When Na2Zn4W4SiO16F6 (space group C2/m) is calculated with r2SCANh, the mean atomic volume is 11.3 Å³ per atom.
We ran DFT (r2SCAN) on orthorhombic gallium antimonate (space group Cmmm, orthorhombic) and found that its mean atomic volume is 10.8 Å³ per atom.
When GdCo3Ni2 (space group P6/mmm) is calculated with DFT (r2SCAN), the mean atomic volume is 13.8 Å³ per atom.
When AuCu3-type lanthanum tristannide is calculated with DFT (r2SCAN), the mean atomic volume is 27.6 Å³ per atom. As measured, it has a volume of 27.17 Å³/atom (diffraction).
When tetragonal Pb4CaSe5 (space group P4/nmm, tetragonal) is calculated with r2SCAN+rVV10, the mean atomic volume is 28.4 Å³ per atom.
When Sc3InO6 (space group Pcca) is calculated with DFT (r2SCAN), the mean atomic volume is 12.2 Å³ per atom.
We ran DFT (r2SCAN) on TcC (space group Pm-3m) and found that its mean atomic volume is 11.4 Å³ per atom.
We ran DFT (r2SCAN) on rhombohedral Sn2CuPt3Hf3NaSb2 (space group R3m, rhombohedral) and found that its mean atomic volume is 21.2 Å³ per atom.
We ran r2SCAN+rVV10 on zircon-type neodymium phosphate and found that its mean atomic volume is 13.0 Å³ per atom. In the lab, NdPO4 (P21/c) shows a volume of 12.14 Å³/atom (diffraction).
We ran r2SCAN+rVV10 on orthorhombic TaCuAg2S4 (space group Pmn21, orthorhombic) and found that its mean atomic volume is 21.2 Å³ per atom.
When InCr2Te4 (space group Fd-3m) is calculated with DFT (r2SCAN), the mean atomic volume is 29.4 Å³ per atom.
We ran vdW-DF3-opt2 on triclinic NbTeS4 (space group P-1, triclinic) and found that its mean atomic volume is 23.2 Å³ per atom.